intermetallic Au₃In (Pmm2, orthorhombic) / DFT-PBEsol / DOS near E_F (about ±0.2 eV): 0.281 states/eV per atom / average Fermi velocity: 11.52 10⁵ m/s / directionally averaged bare plasma frequency: 7.541 eV / bulk resistivity × MFP, directional mean: 10.67 10⁻¹⁶ Ω m²
SrSn2Te3 (P-3m1) / MACE-MPA-0 (machine-learned potential) / elastic constant C44: 29.63 GPa / Voigt-Reuss-Hill Poisson ratio ν_VRH: 0.269 / longitudinal sound speed in the polycrystalline material: 3.320 km s⁻¹ / isotropic aggregate V_S: 1.867 km s⁻¹ / Debye temperature from elastic wave velocities: 189.3 K
ordered GaP₀.₇₅As₀.₂₅ (P3m1, trigonal) / GFN1-xTB (tight binding) / volume: 23 A^3/atom
ordered Cd₀.₂₅Hg₀.₇₅S₀.₂₅Se₀.₂₅Te₀.₅ (Cm, monoclinic) / Stillinger-Weber (force field) / K_0: 49 GPa
Ir4N (Pm-3m) / r2SCAN+SOC / calculated electronic band gap: 0.0 eV
magnesium gallium lead nitride MgGa₂PbN₄ (I4̄2m, tetragonal), with the lattice vectors of MgGa₂SnN₄ / DFT (LDA) / calculated electronic band gap: 0.9 eV
ordered Ta₀.₅Nb₀.₅PtS₃Se (Cm, monoclinic) / DFT (LDA) / DOS near E_F (about ±0.4 eV): 0.428 states/eV per atom
Te (Pm-3m), at 3 GPa / DFT (LDA) / volume: 30 A^3/atom [observed: Te (P3121) at ambient pressure: volume = 33.94 Å³/atom (diffraction)]
D022 Al₃Ti (I4/mmm, tetragonal) / DFT (LDA) / ΔE_f: -0.4 eV per atom [observed: formation enthalpy = -34 kcal/mol]
intermetallic BaZrCu (P4/nmm, tetragonal), with the lattice vectors of BaZrPt / BLYP / calculated electronic band gap: 0.0 eV
Al₄NP₂Sb (P3m1, trigonal) / DFT (r2SCAN) / DOS near E_F (about ±0.2 eV): 0.088 states/eV per atom
Zr6WPt (I4/mmm) / AM05 / DOS near E_F (about ±0.2 eV): 1.161 states/eV per atom
NbNO (I4₁md, tetragonal) / DFT-PBEsol (remark: doubtful: two programs disagree under PBEsol) / κ_L along the c axis at 300 K: 4.244 W/m·K
titanium molybdenum germanide TiMoGe (I4/mmm, tetragonal) / DFT (r2SCAN) / volume: 16 A^3/atom
erbium indium oxide Er₃InO (Pm3̄m, cubic) / DFT-PBEsol (remark: doubtful) / DOS near E_F (about ±0.2 eV): 2.602 states/eV per atom
AuV₄C₂P (P6̄m2, hexagonal) / DFT-PBEsol (remark: without LO-TO splitting) / highest phonon wavenumber at q = 0 (without LO–TO splitting): 691 cm-1
LiHSe (Cc), -0.8% uniaxial strain along [001] / hybrid DFT (HSE06) (remark: without LO-TO splitting) / highest phonon wavenumber at q = 0 (without LO–TO splitting): 2391 cm-1
GeSi₈C (R3m, rhombohedral), pressurized to 16 GPa / DFT (r2SCAN) / lattice parameter a: 3.557 angstrom / c-axis length: 44.48 angstrom / theoretical density: 3.160 g/cc / avg. NN distance r_NN: 2.144 angstrom / minimum first-shell distance around C: 1.868 angstrom / longest C–X distance (X = first-shell neighbor): 1.868 angstrom
Zr4CN3 (R-3m), +1.5% shear strain between [0001] and [1-100] / DFT-PBEsol / DOS near E_F (about ±0.2 eV): 0.298 states/eV per atom / E_strain: 1.601 meV/atom / shearing stress: 2.848 GPa
lanthanum cobalt nickel oxide La₂CoNiO₆ (R3̄, rhombohedral) / hybrid DFT (HSE06) / softest optical mode frequency at q = 0 (negative if unstable): 70.22 cm-1
La5LiS8 (I-4) / DFT-PBEsol / electron effective mass: 0.62 m0
Rb2VF4 (I4/mmm), +1% biaxial strain in the (001) plane / r2SCAN+D3(BJ) / max. atomic spin moment m_s: 2.409 μ_B / E_strain: 1.316 meV/atom / mean biaxial stress (tension positive): 1.225 GPa
intermetallic NiCo₂In₃ (P4/mmm, tetragonal) / hybrid DFT (HSE06) (remark: doubtful) / ΔE_f: -0.1 eV per atom
ruthenium germanide RuGe (R3̄m, rhombohedral) / TM / DOS near E_F (about ±0.2 eV): 1.236 states/eV per atom / average Fermi velocity: 2.751 10⁵ m/s